DFT results

Crystal  Symmetry  Case  Functional  Result  experiment
In2MnSnTe4  I-42m  +1.6% biaxial strain in the (001) plane  DFT (PBEsol)  lattice constant a 8.407 Å; lattice constant c 6.727 Å; density 6.383 g/cm³; mean distance to the nearest neighbour 2.884 Å; shortest distance from Mn to its first shell of neighbours 2.707 Å; longest distance from Mn to its first shell of neighbours 2.707 Å  -
MgZnO2  C2/m  +1% uniaxial strain along [010]  r2SCAN meta-GGA  lattice constant a 15.52 Å; lattice constant b 3.028 Å; lattice constant c 5.169 Å; density 5.283 g/cm³; mean distance to the nearest neighbour 2.105 Å; shortest distance from Zn to its first shell of neighbours 2.107 Å  -
AlCu  P4/mmm  -0.75% uniaxial strain along [110]  DFT (PBEsol)  lattice constant a 2.780 Å; lattice constant c 3.376 Å; density 5.763 g/cm³; mean distance to the nearest neighbour 2.586 Å; shortest distance from Al to its first shell of neighbours 2.586 Å; longest distance from Al to its first shell of neighbours 2.780 Å  unstrained AlCu (body-centered orthorhombic): density 5.13 g/cm³
ZrMoN2  R-3m  +0.75% biaxial strain in the (10-10) plane  DFT (PBE)  lattice constant a 3.185 Å; lattice constant c 15.15 Å; density 7.995 g/cm³; mean distance to the nearest neighbour 2.227 Å; shortest distance from Zr to its first shell of neighbours 2.236 Å; longest distance from Zr to its first shell of neighbours 2.246 Å  -
gamma′-Fe4C  -  -  DFT (PBE)  lattice constant a 3.760 Å; density 7.353 g/cm³; mean distance to the nearest neighbour 2.036 Å; shortest distance from Fe to its first shell of neighbours 1.880 Å; longest distance from Fe to its first shell of neighbours 2.659 Å  -
SrTi2SnO6  P4/mmm  -  DFT (PBEsol)  lattice constant a 3.895 Å; lattice constant c 7.797 Å; density 5.589 g/cm³; mean distance to the nearest neighbour 2.107 Å  -
V4MnB2Ge  I4/mcm  -  DFT (PBE)  lattice constant a 5.724 Å; lattice constant c 10.88 Å  -
Na2Bi2S3Te  Cm  +1.6% uniaxial strain along [100]  DFT (PBE)  lattice constant a 14.50 Å; lattice constant b 4.161 Å; lattice constant c 7.239 Å; density 5.302 g/cm³; mean distance to the nearest neighbour 2.871 Å; shortest distance from S to its first shell of neighbours 2.799 Å  -
BiScSeTe2  -  two-dimensional (2D) nanosheet, +2.4% uniaxial strain along a shortest lattice vector  DFT (PBEsol)  lattice constant a 4.180 Å; lattice constant b 7.154 Å; mean distance to the nearest neighbour 2.871 Å; height between the outermost atoms 6.975 Å; shortest distance from Te to its first shell of neighbours 2.878 Å; longest distance from Te to its first shell of neighbours 2.967 Å  -
macedonite (lead titanate)  -  -  rev-vdW-DF2  lattice constant a 3.901 Å; lattice constant c 4.206 Å; density 7.861 g/cm³; mean distance to the nearest neighbour 2.013 Å  a = 3.898, c = 4.151 Å (macedonite), density 7.82 g/cm³ (macedonite, tetragonal, natural mineral)
Nb2CP  P63/mmc  -  r2SCAN meta-GGA  lattice constant a 3.305 Å; lattice constant c 11.54 Å; density 6.962 g/cm³; mean distance to the nearest neighbour 2.315 Å  a = 3.28, c = 11.5 Å (powder), density 7.09 g/cm³ (theoretical density from lattice parameters)
AlB2-type niobium diboride  -  at 2.5 GPa  DFT (PBE)  lattice constant a 3.101 Å; lattice constant c 3.312 Å; density 6.896 g/cm³; mean distance to the nearest neighbour 2.006 Å; shortest distance from Nb to its first shell of neighbours 2.439 Å; longest distance from Nb to its first shell of neighbours 2.439 Å  NbB2 (hexagonal, P6/mmm) at ambient pressure: a = 3.086 Å, density 6.98 g/cm³
VAl3O6  R3  -1% biaxial strain in the (0001) plane  DFT (PBE)  lattice constant a 4.844 Å; lattice constant c 13.41 Å; density 4.167 g/cm³; mean distance to the nearest neighbour 1.880 Å; shortest distance from Al to its first shell of neighbours 1.853 Å; longest distance from Al to its first shell of neighbours 2.016 Å  -
NiRhZnSi  F-43m  at 6 GPa  DFT (PBE)  lattice constant a 5.829 Å; density 8.553 g/cm³; mean distance to the nearest neighbour 2.524 Å; mean distance from the Rh site to its 8 nearest neighbours 2.524 Å  -
TiHf2NbO8  Pmmm  +1.2% biaxial strain in the (100) plane  DFT (PBEsol)  lattice constant a 3.084 Å; lattice constant b 6.793 Å; lattice constant c 6.824 Å; density 7.268 g/cm³; mean distance to the nearest neighbour 2.036 Å; shortest distance from Hf to its first shell of neighbours 2.038 Å  -
SnSi2O6  C222  -  DFT (PBEsol)  lattice constant a 5.213 Å; lattice constant b 9.537 Å; lattice constant c 5.867 Å; density 3.084 g/cm³; mean distance to the nearest neighbour 1.652 Å  -